DFT results

Formula & Space group & Case & Theory & Remark & Result & experiment \\
\hline
magnesium scandium bismuth oxide (Mg₂ScBiO₆) & R3, No. 146 & - & B1WC & - & calculated maximum gap around the Fermi energy 3.436 eV; calculated ε(lowest unoccupied) − ε(highest occupied) 3.436 eV & - \\
Au₂SiTe₄ & I4̄2m, No. 121 & (101) surface, thickness t = 5.2 Å & HSE06 & - & average DOS within approximately ±0.2 eV of the Fermi level 0.490 states/eV per atom & - \\
SSeSnZn & P3m1, No. 156 & - & r2SCAN+rVV10 & - & enthalpy of formation -0.6 eV per atom & - \\
strontium tin oxide (SrSnO₃) & R3̄c, No. 167 & - & PET-OMat-S+D3(BJ) (machine-learned potential) & - & cell volume per atom 14 Å³ per atom & SrSnO3 (Pnma): volume = 13.07 Å³/atom (diffraction) \\
intermetallic ScTiNi & Pnma, No. 62 & (001) surface, thickness t = 3.7 Å & HISS & - & calculated electronic band gap 0.0 eV & - \\
intermetallic CuInSn & P4₂/mmc, No. 131 & - & r²SCAN & - & cell volume per atom 21 Å³ per atom & - \\
MnSbTe & P21/c & (001) surface, 8.9 Å film & BEEF-vdW & doubtful & net magnetization 0.6 μB per atom & - \\
LaRu2In2B & P4/mmm & - & r2SCAN-L & - & average DOS within approximately ±0.4 eV of the Fermi level 0.454 states/eV per atom & - \\